DFT results

Q: What does GGA-PBE give for UCu4In [F-43m, no. 216]?
A: The E_form is 0.08 eV/atom.

Task: estimate the r²SCAN result for SrCuTeF [P4/nmm, no. 129].
Answer: ρ 5.98 g/cm^3, energy relative to competing phases 6 meV per atom and energy of cohesion 4.33 eV/atom

Task: estimate the the filling of voids (a learned potential's choice of filling) result for manganese(III) arsenate [P-1, no. 2] (element: Mg).
Answer: inserted Mg per f.u. 0.5

Q: What does rev-vdW-DF2 give for CsAs4O6F [P1, no. 1]?
A: The ρ is 4.06 g/cm^3 and the energy relative to competing phases is 38 meV per atom.

As measured, NaGdF4 (alloy, P-6) has a formation enthalpy of -2306 kJ/mol, or -3.983 eV/atom (298 K, oxide melt solution calorimetry).
Q: What does r2SCAN+rVV10 give for sodium gadolinium tetrafluoride [P3, no. 143]?
A: The E_form is -4.00 eV/atom.

Task: estimate the r2SCAN+rVV10 result for CsPbLaF6 [P3, no. 143].
Answer: volume 16.7 Å³/atom

Task: estimate the HSE result for LiAcTeF2 [R-3m, no. 166].
Answer: volume 20.4 Å³/atom

Q: What does r²SCAN give for KRh2Te2 [I4/mmm, no. 139] (spin polarization neglected)?
A: The theoretical electronic band gap is 0.00 eV.

Task: estimate the r²SCAN result for KCuFeSe2 [P21/c, no. 14].
Answer: magnetic moment per atom 0.00 Bohr magnetons per atom

Task: estimate the r²SCAN result for ordered Cd0.75Zn0.25S [P-4m2, no. 115].
Answer: E_form -0.84 eV/atom

Q: What does HSE give for Li9GeAsS [Imm2]?
A: The theoretical electronic band gap is 0.49 eV.

Q: What does r²SCAN give for Tb2Ir2CuBe [C2/m, no. 12]?
A: The E_form is -0.65 eV/atom.